DFT results

Within DFT-PBEsol, scandium nickel silicide (Sc2Ni6Si) (C2/m) is found to have a compression modulus of 169 GPa.
Au5Ag2Cu (I4/mmm) was studied in DFT-PBEsol (remark: doubtful), where its density of electronic states g(E) within roughly 0.2 eV on either side of the Fermi level equals 0.238 states/eV per atom.
A (110) film of Ti3TaNb (about 10 Å thick (on the ordered crystal's own axes)) was studied in DFT-r2SCAN, where its electron work function equals 3.59 eV.
Within DFT (LDA), a (110)-cut slab of Mg4In3Ga2 intermetallic (about 8 Å thick (on the ordered crystal's own axes)) is found to have a calculated bandgap energy of 0.00 eV.
hafnium zirconium sulfide (HfZrS4) (P2/m) was studied in SevenNet-l3i5+D3(BJ) (machine-learned potential), where its mixing enthalpy with respect to R-3m HfS2 and R-3m ZrS2 equals 1.091 meV/atom.
MnSeO4 (Cmcm) was studied in DFT (LDA), where its net magnetization equals 0.83 Bohr magnetons per atom.
Hf incorporated on the Sr sublattice in cubic perovskite SrFeO3 (Pm-3m) (1 in 7) was studied in DFT-PBEsol, where its density of electronic states g(E) within roughly 0.4 eV on either side of the Fermi level equals 0.340 states/eV per atom, its spin polarization around the Fermi energy equals -46.33 %, its total spin moment ms of the cell equals 22.26 Bohr magnetons and its largest on-site spin moment equals 2.657 Bohr magnetons.
barium lead tantalum oxide (BaPbTa15O32) (R3) was studied in DFT-PBEsol, where its formation energy from the elements equals -2.72 eV atom⁻¹.
In incorporated on the Ag sublattice (next to 10 Ag and 2 Pd) in Pd2Ag7 intermetallic (P-31m) (1 in 21) was studied in SG4 (remark: doubtful), where its density of electronic states g(E) within roughly 0.4 eV on either side of the Fermi level equals 0.394 states/eV per atom.
Ag incorporated on the Sb sublattice in SnSb2Te4 (R-3m) (1 in 8) was studied in r2SCAN+rVV10, where its substitutional energy equals 0.41 eV.
Nb incorporated on the Mn sublattice in rocksalt MnN (1 in 16) was studied in DFT-r2SCAN (remark: not the ground state), where its cell length a equals 4.218 Å, its ⟨dNN⟩ (dopant site, 6-fold coordination) equals 2.172 Å and its relative change in volume per atom equals 1.581 %.
Within vdW-DF-cx, the (001) surface of PtNiZn3 (C2/c) (6.4 Å film) is found to have an electron work function of 4.40 eV.
Ti5NbC3N3 (P3m1) was studied in r2SCAN+D3(BJ), where its density of electronic states g(E) within roughly 0.4 eV on either side of the Fermi level equals 0.328 states/eV per atom.
Within DFT-HSE06, a (0001)-oriented surface of MnAu3 intermetallic (P6_3/mmc) (11.7 Å film) (remark: not the ground state) is found to have a density of electronic states g(E) within roughly 0.2 eV on either side of the Fermi level of 0.270 states/eV per atom and a largest on-site spin moment of 4.625 Bohr magnetons.
Within r2SCAN+D3(BJ), CaLa2Bi9 intermetallic (P4/mmm) is found to have a density of electronic states g(E) within roughly 0.4 eV on either side of the Fermi level of 0.539 states/eV per atom.
A (100)-oriented surface of TiRh2Al intermetallic (I4/mmm) (8.2 Å film) was studied in HISS, where its calculated bandgap energy equals 0.00 eV.
the Rb2MgCl2I2(100) surface (I4/mmm) (12.7 Å film) was studied in DFT-HSE06, where its nearest-neighbor distance averaged over all atoms equals 2.889 Å, its film thickness t from the outermost nuclear positions equals 10.83 Å and its minimum interatomic distance equals 2.453 Å.
When InBi (P4/nmm) is measured, the volume is 29.88 Å³/atom (diffraction). InBi intermetallic (P-6m2) was studied in DFT-r2SCAN, where its mean atomic volume equals 29.4 Å3/atom.
Ca3Ag3AsP2 (P-6) was studied in DFT (LDA), where its calculated bandgap energy equals 0.00 eV.
Within MS2, a (10-11)-oriented surface of potassium niobium oxide (KNbO3) (R-3) (9.1 Å film) (remark: doubtful: it includes the strain energy of another functional's geometry) is found to have a surface energy γ of 0.45 J/m2.
Within DFT-r2SCAN, neutral antisite In on the Sb sublattice (site 1 of 2) in In4GaAs2Sb3 (I-4m2) (30-atom cell) is found to have an average outward displacement of the defect's nearest neighbors of -0.021 Å and a greatest distance moved by any host atom of 0.100 Å.
Within DFT-HSE06, Na2Li2CaBi2 intermetallic (R-3m) is found to have a formation energy from the elements of -0.68 eV atom⁻¹.
Within DFT (LDA), magnesium cadmium mercury selenide (Mg2CdHgSe4) (P3m1) is found to have an electron effective mass m* of 0.05 mₑ.
lanthanum platinum aluminum germanide (La2Pt4AlGe3) (P-4m2) was studied in DFT-r2SCAN, where its density of electronic states g(E) within roughly 0.4 eV on either side of the Fermi level equals 0.516 states/eV per atom.
Within DFT (LDA), a (010)-oriented surface of NbPd2 intermetallic (Immm) (11.7 Å film) (remark: doubtful: it includes the strain energy of another functional's geometry) is found to have a surface energy γ of 2.86 J/m2.
Within PET-OMat-S (machine-learned potential), neutral antisite Bi on the As sublattice in Ga4AsBi3 (P-43m) (32-atom cell, from the pure elements) is found to have a defect formation enthalpy ΔHf of 0.48 eV.
Te substituting for I in RbAgI2 (I-4m2) (1 in 18) was studied in r2SCAN+D3(BJ), where its total spin moment ms of the cell equals 1 Bohr magnetons and its largest on-site spin moment equals 0.429 Bohr magnetons.
Within DFT-r2SCAN, a (100)-oriented surface of hafnium niobium carbide (Hf4NbC5) (I4/m) (7.2 Å film) is found to have a density of electronic states g(E) within roughly 0.2 eV on either side of the Fermi level of 0.280 states/eV per atom.
Within DFT (LDA), a (110)-oriented surface of sodium indium bromide (Na4InBr5) (I4/m) (13.5 Å film) is found to have a calculated direct band gap of 2.702 eV.
Within HSE12s, Rh4Co6NiRu intermetallic (P-1) (remark: doubtful: the cell isn't fully relaxed) is found to have a density of electronic states g(E) within roughly 0.4 eV on either side of the Fermi level of 0.311 states/eV per atom, a spin polarization around the Fermi energy of -23.78 % and a largest on-site spin moment of 2.528 Bohr magnetons.
A (10-11)-oriented surface of FeNi6 intermetallic (R-3) (4.1 Å film) was studied in EAM (force field), where its surface energy γ equals 2.07 J/m2.
Within DFT-HSE06, cesium uranium zirconium telluride (CsUZrTe5) (Pmma) (remark: doubtful: the k-mesh, or the interpolation on it, may be too coarse) is found to have a largest on-site spin moment of 2.026 Bohr magnetons.